Computed values

formula, space group, case, method, result, measured
chalcopyrite copper gallium ditelluride, -, temperature: 300, HSE06+D3, "lattice thermal conductivity along the most conductive direction at 300 K from the Boltzmann transport equation with HSE06 14.55 W/mK; mean phonon thermal conductivity κ_ph at 300 K for isotopically pure material (Boltzmann transport, HSE06) 14.20 W/mK; proportion of heat-carrying phonon scattering due to 4-phonon interactions at 300 K (Peierls-Boltzmann equation, HSE06 hybrid functional) 17.6 %; Λ at κ_cum/κ_L = 0.5 (HSE06 phonon BTE, 300 K) 323.7 nm; lattice thermal conductivity κ_a at 300 K (Boltzmann transport, HSE06 hybrid functional) 13.63 W/mK; bb component of the lattice thermal conductivity tensor at 300 K (BTE with HSE06 force constants) 13.63 W/mK", "thermal conductivity = 6.7 W/(m K) (300 K, less the electrons' part, lattice part)"
SnCdSbP, "Cc, No. 9", -, HSE06, lattice thermal conductivity along the most conductive direction at 300 K from the Boltzmann transport equation with HSE06 7.78 W/mK, -